Within r²SCAN, the (100) facet of HfO₂ (hafnium oxide) (P4₂/nmc) (9.0 Å thick layer) is found to have an electron affinity χ of 1.65 eV. In experiments on HfO2 (phase not stated), the electron affinity is 2.7 eV. A sheet of Tl2O (R-3m) (1 layer) was studied in rev-vdW-DF2, where its electron affinity χ equals 4.00 eV. Within r2SCAN+D3(BJ)-ATM, the (010) surface of Ga3AlAs2P2 (Cm) (7.9 Å film) is found to have an electron affinity χ of 4.07 eV. A 2D sheet of PbSnO₂ (lead tin oxide) (P2₁/m) (number of layers: 2) was studied in r²SCAN, where its electron affinity χ equals 2.73 eV. Within PBE, the Ba1 C1 Cl1 N1 S1 (010) surface (P2₁/m) (7.0 Å thick layer) is found to have an electron affinity χ of 1.74 eV. Within PBE+D3(BJ), a sheet of 2H-WSSe (P63mc) (3 layers) (remark: doubtful) is found to have an electron affinity χ of 5.31 eV. Within PBE, the (110) facet of CsKTe₃ (cesium potassium telluride) (Cmc2₁) (6.9 Å thick layer) is found to have an electron affinity χ of 3.18 eV. The (11-20) facet of SnSi₅ (tin silicide) (P3m1) (d_slab = 8.0 Å, hydrogen termination) was studied in PBE0, where its electron affinity χ equals 2.96 eV. Within rev-vdW-DF2, a sheet of orthorhombic GeS (Pnma) (1 layer) is found to have an electron affinity χ of 3.54 eV. In the lab, GeS (Pnma) shows an electron affinity of 4.11 eV (photoemission ionisation energy minus band gap). A 2D sheet of MgPbO₂ (magnesium lead oxide) (P4mm) (number of layers: 4) was studied in HSE06@PBE (remark: doubtful), where its electron affinity χ equals 2.28 eV. The (110) surface of tetragonal SiS2 (I-42d) (11.4 Å film) was studied in PBE, where its electron affinity χ equals 4.31 eV. Within HSE06@PBE, a sheet of Sb2SeTe2 (R3m) (2 layers) (remark: doubtful) is found to have an electron affinity χ of 3.89 eV. Within rSCAN, the As1 Bi1 Ga1 In1 (11-20) surface (R3m) (8.9 Å thick layer) is found to have an electron affinity χ of 4.00 eV. A 2D sheet of InGaSe₂ (indium gallium selenide) (P6₃mc) (number of layers: 2) was studied in LDA (remark: doubtful), where its electron affinity χ equals 4.46 eV. The (010) facet of GaAl₂Sb₃ (gallium aluminum antimonide) (Imm2) (19.6 Å thick layer) was studied in r²SCAN, where its electron affinity χ equals 4.04 eV. Within rev-vdW-DF2, a sheet of ReAg2Cl6 (R-3) (2 layers) is found to have an electron affinity χ of 5.69 eV.